How well do first-principles methods describe ximengite (BiPO4)?

Density. Calculations give 5.32 g/cm³ with PBE, 5.59 g/cm³ with r2SCAN+rVV10, 5.51 g/cm³ with r2SCAN and 5.47 g/cm³ with HSE06. In the lab it is 5.534 g/cm³ (ximengite, X-ray).

Volume. Calculations give 15.8 Å³/atom with PBE, 15.39 Å³/atom with HSE06, 15.28 Å³/atom with r2SCAN and 15.04 Å³/atom with r2SCAN+rVV10. In the lab it is 15.08 Å³/atom (diffraction).

Lattice constant c. Calculations give 6.473 Å with r2SCAN. In the lab it is 6.46 Å (diffraction), 6.475 Å (ximengite) and 6.47 Å (hexagonal).

Lattice constant a. Calculations give 7.003 Å with r2SCAN. Experiment gives 6.986 Å (ximengite) and 6.966 Å (diffraction).